Simulation summary

We ran r2SCAN linear response on KMn4AsTe3 (Amm2) (transition: Néel) and found that its Curie-Weiss temperature by linear response is -2004 K and its magnon bandwidth by linear response is 123 meV.
We ran r²SCAN on Ti4H5 (R-3m) and found that its volume is 8.9 Å³ per atom.
We ran r²SCAN on Li2CaNi9 (R-3m) and found that its energy of formation is -0.01 eV per atom.
We ran an optimally tuned hybrid with spin-orbit coupling on lithium aluminum ditelluride (Cc) and found that its calculated band gap is 3.55 eV.
We ran r2SCAN+D4 on Al2Si3O8(OH)2 (P1) and found that its calculated band gap of a free layer is 6.48 eV.
We ran r2SCAN+rVV10 on TlSnF3 (P21) and found that its volume is 18.4 Å³ per atom.
In the lab, FeCr2S4 (Fd-3m) shows a volume of 17.83 Å³/atom (diffraction). We ran r2SCAN+rVV10 on thiospinel iron thiochromite and found that its volume is 17.4 Å³ per atom.
When Tl5Tm2Bi3Te10 (Cmcm) is calculated with r2SCAN+rVV10, the bulk modulus is 36 GPa.
We ran r2SCAN+U on RbMn2O3 (C2221) and found that its calculated least direct gap is 0.80 eV.
We ran r2SCAN+rVV10 on CsUS3 (R-3) and found that its volume is 33.4 Å³ per atom.
We ran HSE on nickel(III) fluoride (P312) and found that its calculated least direct gap is 2.88 eV and its density is 4.53 g/cm³.
We ran r2SCAN+rVV10 on Tl2HgGeO4 (I-42m) and found that its density is 9.21 g/cm³, its energy above competing phases is 151 meV/atom and its cohesive energy is 3.59 eV/atom.
When Cs2Cu3Se3 (P4/nmm) is calculated with r²SCAN, the net moment is 0.00 μB per atom.
We ran r²SCAN on UGeSe (P4/nmm) and found that its bulk modulus is 81 GPa.
When AgHgVO4 (Fdd2) is calculated with r2SCAN+U, the calculated band gap is 1.81 eV.
We ran r2SCAN+rVV10 on CsAl2Cl7 (C2) and found that its energy of formation is -2.00 eV per atom.
Experiment gives Ba2YTaO6 (Fm-3m) a band gap of 4.6 eV (powder, diffuse reflectance). When barium yttrium tantalate (Fm-3m) is calculated with r²SCAN, the calculated band gap is 4.00 eV.
We ran r²SCAN on Ra2BiScO6 (Fm-3m) and found that its volume is 15.2 Å³ per atom.
When Ba3LaTa3O12 (R3m) is calculated with r²SCAN, the volume is 13.9 Å³ per atom.
We ran GGA-PBE on LuIr3 (Pm-3m) and found that its energy of formation is -0.46 eV per atom.
We ran GGA-PBE on CsNbCl6 (C2/c) and found that its calculated least direct gap is 2.35 eV.
We ran r²SCAN on UNiGe (Imm2) and found that its energy of formation is -0.51 eV per atom.
When MoBe4C3 (R-3m) is calculated with r²SCAN, the net moment is 0.00 μB per atom.
We ran r2SCAN+rVV10 on Cr5O9Cl6 (Pm) and found that its calculated least direct gap is 1.72 eV.